DFT results

When Rb2V3O8 (P4bm) is calculated with r2SCAN+U (remark: without LO-TO splitting), the top optical phonon is 1012 cm⁻¹. When monoclinic As2KNbO8 (P21/c) is calculated with DFT-r2SCAN (remark: without LO-TO splitting), the top optical phonon is 1010 cm⁻¹. Experiment gives SZn (F-43m) a highest zone-centre phonon of 276.9 cm⁻¹ (inelastic neutron scattering at room temperature). When rhombohedral SZn (R3m) is calculated with B3LYP (remark: without LO-TO splitting), the top optical phonon is 330 cm⁻¹. When trigonal BiMg3Sb (P3m1) is calculated with r2SCAN+rVV10 (remark: without LO-TO splitting), the top optical phonon is 249 cm⁻¹. When tetragonal Ag2BeS4Si (I-4) is calculated with r2SCAN+rVV10 (remark: without LO-TO splitting), the top optical phonon is 531 cm⁻¹. When monoclinic Ge2SeTe (Pm) is calculated with HSEsol (remark: without LO-TO splitting), the top optical phonon is 185 cm⁻¹. We ran DFT-HSE06 on hexagonal HfK2O9Si3 (P63/m) (remark: without LO-TO splitting) and found that its top optical phonon is 1168 cm⁻¹. We ran r2SCANh on palmierite-type Ba3Nb2O8 (remark: without LO-TO splitting) and found that its top optical phonon is 870 cm⁻¹. We ran DFT-r2SCAN on cubic O4Sm2Sr (Fd-3m) (remark: without LO-TO splitting) and found that its top optical phonon is 537 cm⁻¹. We ran DFT-HSE06 on trigonal Cs2O3Te (P321) (remark: without LO-TO splitting) and found that its top optical phonon is 784 cm⁻¹. We ran DFT-HSE06 on trigonal Cd4MgSe5 (P3m1) (remark: without LO-TO splitting) and found that its top optical phonon is 309 cm⁻¹. We ran r2SCANh on orthorhombic O4SiZn2 (Pbca) (remark: without LO-TO splitting) and found that its top optical phonon is 995 cm⁻¹. We ran DFT-HSE06 on β-MgMoO4 (C2/m) (remark: without LO-TO splitting) and found that its top optical phonon is 1018 cm⁻¹. We ran DFT-r2SCAN on γ-Ca2O4Si (Pnma) (remark: without LO-TO splitting) and found that its top optical phonon is 935 cm⁻¹. We ran DFT-HSE06 on monoclinic HgO4Te (P2/c) (remark: without LO-TO splitting) and found that its top optical phonon is 804 cm⁻¹. When monoclinic Ba4Bi3Lu3O18Sr2 (Cm) is calculated with DFT-r2SCAN (remark: without LO-TO splitting), the top optical phonon is 686 cm⁻¹. When rhombohedral Ba3O9Sc4 (R-3m) is calculated with r2SCAN0 (remark: without LO-TO splitting), the top optical phonon is 753 cm⁻¹. We ran DFT-HSE06 on BaTiOF4 (Pca21) (remark: without LO-TO splitting) and found that its top optical phonon is 919 cm⁻¹. When tetragonal CsMgP (P4/nmm) is calculated with HSEsol (remark: without LO-TO splitting), the top optical phonon is 339 cm⁻¹. When monoclinic Bi4La2O9 (C2) is calculated with r2SCANh (remark: without LO-TO splitting), the top optical phonon is 610 cm⁻¹. We ran DFT-r2SCAN on rhombohedral IrMg3O6 (R-3) (remark: without LO-TO splitting) and found that its top optical phonon is 781 cm⁻¹. When triclinic BaO12Sc2Te4 (P-1) is calculated with r2SCANh (remark: without LO-TO splitting), the top optical phonon is 838 cm⁻¹. We ran DFT-HSE06 on monoclinic Ga6O14Sr5 (P21/c) (remark: without LO-TO splitting) and found that its top optical phonon is 768 cm⁻¹. When BeCdSn2P4 (I-4) is calculated with r2SCANh (remark: without LO-TO splitting), the top optical phonon is 523 cm⁻¹.